Compound  Space group  System  experiment  Functional  Volume [Å³ per atom]
SnZnTe$_{2}$  R$\bar{3}$m, no. 166  at a pressure of 1 GPa  -  GGA-PBEsol  25.8
Y$_{2}$MnCoPb$_{2}$  P$\bar{4}$m2, no. 115  -  -  MACE-MPA-0 (machine-learned potential)  23.8
Au$_{2}$S  Pn$\bar{3}$m, no. 224  -  volume = 21.09 Å³/atom (diffraction)  AM05  24.1
TiGe  F$\bar{4}$3m, no. 216  -  -  PET-OMAD-S (machine-learned potential)  24.0
rock-salt PbTe  Fm-3m  -  volume = 33.90 Å³/atom (diffraction)  PW91  35.2
Cd$_{2}$SeTe  P3m1, no. 156  -  -  MACE-MPA-0 (machine-learned potential)  33.5
Ge$_{2}$SSe  Pmc2$_{1}$, no. 26  -  -  DFT-LDA  20.5
ZrCoGeSi  Pm  -  -  GGA-PBEsol  15.1
Re3Co5  Pmm2  -  -  DFT-LDA  11.7
PdCoNi$_{2}$  F$\bar{4}$3m, no. 216  -  -  EAM (force field)  12.2
RhCuAl2  P4mm  -  -  PET-OMat-S (machine-learned potential)  14.0
NaTiSi$_{2}$O$_{6}$  C2/c, no. 15  uniaxial strain ∥ [100]: +1.5%  unstrained NaTiSi2O6 (C2/c): volume = 10.93 Å³/atom (200 K, diffraction)  MACE-MPA-0 (machine-learned potential)  11.4
ZrSi$_{3}$C$_{4}$  P3m1, no. 156  -  -  GFN1-xTB (tight binding)  12.7
Ge$_{2}$Si  P3m1, no. 156  -  -  PET-OMat-S (machine-learned potential)  22.6
Bi$_{2}$O$_{2}$Se  I4/mmm, no. 139  -  volume = 18.49 Å³/atom (diffraction)  DFT-LDA  18.1
fcc Pt  -  at a pressure of 6 GPa  Pt (Fm-3m) at ambient pressure: volume = 15.09 Å³/atom (diffraction)  GGA-PBEsol  14.7